Calculated properties

## CoPd2Ni [P3m1]
EAM (force field) results
elastic stiffness constant C44: 43.48 GPa
ν (Hill average): 0.357
polycrystalline P-wave velocity: 4.766 km s⁻¹
isotropic aggregate VS: 2.247 km s⁻¹
Debye temperature ΘD from the average sound velocity: 318.9 K

## Fe3Co3Mg2C2 [P4mm]
PET-OMat-S (machine-learned potential) results
elastic stiffness constant C44: 77.64 GPa
ν (Hill average): 0.241
polycrystalline P-wave velocity: 6.659 km s⁻¹
isotropic aggregate VS: 3.887 km s⁻¹
Debye temperature ΘD from the average sound velocity: 578.9 K

## ZnBa [Pm-3m, no. 221]
PBE results
elastic stiffness constant C44: 16.47 GPa
unscreened plasma energy averaged over polarisation directions: 4.732 eV
product of resistivity and electron mean free path, averaged over directions: 14.23 10⁻¹⁶ Ω m²
ν (Hill average): 0.195
polycrystalline P-wave velocity: 2.919 km s⁻¹
isotropic aggregate VS: 1.797 km s⁻¹

## ZrSSe [R3m, no. 160]
PET-OMat-S (machine-learned potential) results
elastic stiffness constant C44: 20.74 GPa

## ordered Ta0.25Nb0.75N [P3m1, no. 156]
PET-OMAD-S (machine-learned potential) results
elastic stiffness constant C44: 161.4 GPa
ν (Hill average): 0.320
polycrystalline P-wave velocity: 6.827 km s⁻¹
isotropic aggregate VS: 3.515 km s⁻¹
Debye temperature ΘD from the average sound velocity: 533.2 K

## ordered Zn0.5Hg0.5Te [P3m1, no. 156], lattice parameters set to CdHgTe2 values
LDA results
elastic stiffness constant C44: 15.82 GPa
ν (Hill average): 0.249
polycrystalline P-wave velocity: 2.872 km s⁻¹
isotropic aggregate VS: 1.661 km s⁻¹
Debye temperature ΘD from the average sound velocity: 169.8 K

## Cd3Hg3S5Se [P3m1]
Stillinger-Weber (force field) results
elastic stiffness constant C44: 27.06 GPa
ν (Hill average): 0.292
polycrystalline P-wave velocity: 4.015 km s⁻¹
isotropic aggregate VS: 2.176 km s⁻¹
Debye temperature ΘD from the average sound velocity: 245.8 K

## TaP [I4_1md, no. 109]
PET-MAD-S 1.6 (machine-learned potential) results
elastic stiffness constant C44: 96.96 GPa
ν (Hill average): 0.258
polycrystalline P-wave velocity: 5.170 km s⁻¹
isotropic aggregate VS: 2.954 km s⁻¹
Debye temperature ΘD from the average sound velocity: 390.5 K

## YGd [R-3m, no. 166]
PET-OMat-S (machine-learned potential) results
remark: not the ground state
elastic stiffness constant C44: 13.51 GPa
ν (Hill average): 0.297
polycrystalline P-wave velocity: 2.951 km s⁻¹
isotropic aggregate VS: 1.587 km s⁻¹
Debye temperature ΘD from the average sound velocity: 165.1 K

## HgGeNAs [P3m1, no. 156]
PET-OMAD-S (machine-learned potential) results
elastic stiffness constant C44: 19.23 GPa
ν (Hill average): 0.316
polycrystalline P-wave velocity: 3.774 km s⁻¹
isotropic aggregate VS: 1.956 km s⁻¹
Debye temperature ΘD from the average sound velocity: 241.8 K

## rock-salt NbC [Fm-3m]
PBE results
elastic stiffness constant C44: 165.2 GPa
ν (Hill average): 0.227
polycrystalline P-wave velocity: 8.592 km s⁻¹
isotropic aggregate VS: 5.105 km s⁻¹
Debye temperature ΘD from the average sound velocity: 750.4 K
lab value: C44 150 GPa (rock salt, single crystal), Poisson's ratio 0.21 (fcc), Debye temperature 740 K (NaCl type, from elastic constants)

## Co10ZrCa [P6/mmm, no. 191]
PET-OMat-S (machine-learned potential) results
elastic stiffness constant C44: 49.81 GPa
ν (Hill average): 0.390
polycrystalline P-wave velocity: 4.911 km s⁻¹
isotropic aggregate VS: 2.083 km s⁻¹
Debye temperature ΘD from the average sound velocity: 295.3 K

## HgZn2S2Se [P3m1, no. 156]
PBEsol results
remark: doubtful
elastic stiffness constant C44: 16.83 GPa
ν (Hill average): 0.355
polycrystalline P-wave velocity: 3.948 km s⁻¹
isotropic aggregate VS: 1.872 km s⁻¹
Debye temperature ΘD from the average sound velocity: 223.2 K

## MoP [I4_1md, no. 109]
PET-MAD-S 1.6 (machine-learned potential) results
elastic stiffness constant C44: 111.2 GPa
ν (Hill average): 0.259
polycrystalline P-wave velocity: 6.837 km s⁻¹
isotropic aggregate VS: 3.897 km s⁻¹
Debye temperature ΘD from the average sound velocity: 529.3 K
lab value: MoP (hexagonal WC-type, P-6m2): Debye temperature 573 K (single crystal, calorimetric, specific heat)

## Co2Li9Ba [P6/mmm, no. 191]
MACE-MPA-0 (machine-learned potential) results
elastic stiffness constant C44: 8.16 GPa
ν (Hill average): 0.258
polycrystalline P-wave velocity: 3.734 km s⁻¹
isotropic aggregate VS: 2.134 km s⁻¹
Debye temperature ΘD from the average sound velocity: 262.9 K

## beta-PbLi [Pm-3m, no. 221]
r²SCAN results
elastic stiffness constant C44: 17.00 GPa
ν (Hill average): 0.353
polycrystalline P-wave velocity: 2.547 km s⁻¹
isotropic aggregate VS: 1.213 km s⁻¹
Debye temperature ΘD from the average sound velocity: 144.7 K

## Al3InZn2O8 [R-3m, no. 166]
SevenNet-0 (machine-learned potential) results
elastic stiffness constant C44: 64.02 GPa

## InYN2 [P-3m1, no. 164]
PET-OMat-S (machine-learned potential) results
elastic stiffness constant C44: 84.40 GPa
ν (Hill average): 0.249
polycrystalline P-wave velocity: 6.346 km s⁻¹
isotropic aggregate VS: 3.667 km s⁻¹
Debye temperature ΘD from the average sound velocity: 504.2 K

## MgSbSe3 [R-3]
PET-OMAD-S+D3(BJ) (machine-learned potential) results
elastic stiffness constant C44: 15.06 GPa
ν (Hill average): 0.252

## ScYN2 [P4/mmm, no. 123]
PET-MAD-S 1.6 (machine-learned potential) results
elastic stiffness constant C44: 138.1 GPa

## Sc2Te3 [R-3m, no. 166]
LDA results
elastic stiffness constant C44: 20.19 GPa
ν (Hill average): 0.239
polycrystalline P-wave velocity: 3.489 km s⁻¹
isotropic aggregate VS: 2.043 km s⁻¹
Debye temperature ΘD from the average sound velocity: 223.7 K

## ordered GeS0.5Se0.5 [P4/mmm, no. 123]
r²SCAN results
elastic stiffness constant C44: 35.76 GPa
ν (Hill average): 0.187
polycrystalline P-wave velocity: 5.123 km s⁻¹
isotropic aggregate VS: 3.178 km s⁻¹
Debye temperature ΘD from the average sound velocity: 378.2 K

## Ni2CoFe [R-3m, no. 166]
SevenNet-l3i5 (machine-learned potential) results
elastic stiffness constant C44: 79.71 GPa
ν (Hill average): 0.205
polycrystalline P-wave velocity: 5.264 km s⁻¹
isotropic aggregate VS: 3.205 km s⁻¹
Debye temperature ΘD from the average sound velocity: 475.2 K

## hexagonal WC, lattice parameters set to WN values
MACE-MPA-0 (machine-learned potential) results
elastic stiffness constant C44: 266.1 GPa
ν (Hill average): 0.292
polycrystalline P-wave velocity: 7.679 km s⁻¹
isotropic aggregate VS: 4.161 km s⁻¹
Debye temperature ΘD from the average sound velocity: 645.1 K
lab value: unstrained WC (P-6m2): C44 328 GPa (single crystal, ultrasonic pulse-echo), Poisson's ratio 0.21 (ceramic), longitudinal speed of sound 7.18 km/s (ceramic, 98.5% dense, sound velocity measurement), transverse speed of sound 4.18 km/s (ultrasonic), Debye temperature 617 K (from elastic constants, per gram-atom of alloy)

## GaBAs2 [P-4m2]
PET-OMAD-S (machine-learned potential) results
elastic stiffness constant C44: 69.62 GPa
ν (Hill average): 0.243
empirical-model Hv: 8.642 GPa
polycrystalline P-wave velocity: 5.606 km s⁻¹
isotropic aggregate VS: 3.264 km s⁻¹
Debye temperature ΘD from the average sound velocity: 412.9 K

## AlIn2NSb2 [P3m1, no. 156]
MACE-MPA-0 (machine-learned potential) results
elastic stiffness constant C44: 14.35 GPa

## SnInAg2 [P-6m2, no. 187]
PET-MAD-S 1.6 (machine-learned potential) results
elastic stiffness constant C44: 6.26 GPa
ν (Hill average): 0.429
polycrystalline P-wave velocity: 2.879 km s⁻¹
isotropic aggregate VS: 1.012 km s⁻¹
Debye temperature ΘD from the average sound velocity: 123.5 K

## Al9CdCoMo [P-6m2, no. 187]
PET-OMat-S (machine-learned potential) results
elastic stiffness constant C44: 18.52 GPa
ν (Hill average): 0.370
polycrystalline P-wave velocity: 4.585 km s⁻¹
isotropic aggregate VS: 2.086 km s⁻¹
Debye temperature ΘD from the average sound velocity: 273.6 K

## LaBi [Fm-3m]
PBEsol results
elastic stiffness constant C44: 16.13 GPa
ν (Hill average): 0.271
polycrystalline P-wave velocity: 3.348 km s⁻¹
isotropic aggregate VS: 1.875 km s⁻¹
Debye temperature ΘD from the average sound velocity: 188.2 K
lab value: Debye temperature 179 K (NaCl type, calorimetric, extrapolated to 0 K)

## Al3Cd [P-6m2, no. 187]
r²SCAN results
elastic stiffness constant C44: 30.20 GPa
ν (Hill average): 0.342
polycrystalline P-wave velocity: 5.007 km s⁻¹
isotropic aggregate VS: 2.455 km s⁻¹
Debye temperature ΘD from the average sound velocity: 315.7 K

## fluorite-type CoSi2 [Fm-3m, no. 225]
PBEsol results
elastic stiffness constant C44: 93.59 GPa
ν (Hill average): 0.333
polycrystalline P-wave velocity: 7.576 km s⁻¹
isotropic aggregate VS: 3.792 km s⁻¹
Debye temperature ΘD from the average sound velocity: 545.8 K
lab value: C44 84 GPa (single crystal, 298 K, ultrasonic), Debye temperature 520 K (calorimetric, low-temperature specific heat)

## SrCd2Ag [P4/mmm]
PET-OMat-S (machine-learned potential) results
elastic stiffness constant C44: 20.61 GPa
ν (Hill average): 0.255